[PBEsol] tetragonal SrAg2S2 (I41/amd), +1% uniaxial strain along [110]: volume = 23 Å³/atom
[HSE12] orthorhombic Ca2PdNiZn (Imm2): volume = 21 Å³/atom
[HSE06] orthorhombic In2GaBP3Sb (Amm2): volume = 22 Å³/atom
[r2SCAN+SOC] monoclinic HgZnSe2 (Cm): volume = 26 Å³/atom
[HSEsol+SOC] tetragonal NbSn2 (I4/mcm): volume = 22 Å³/atom [observed: NbSn2 (Fddd): volume 22.19 Å³/atom (diffraction)]
[PET-OMat-S (machine-learned potential)] orthorhombic Ga3AlPAs3 (Pmm2): volume = 23 Å³/atom
[r2SCAN] Mg2SO (Cmmm): volume = 17 Å³/atom
[r2SCAN] trigonal In2AlP2As (P3m1), -3% biaxial strain in the (0001) plane: volume = 24 Å³/atom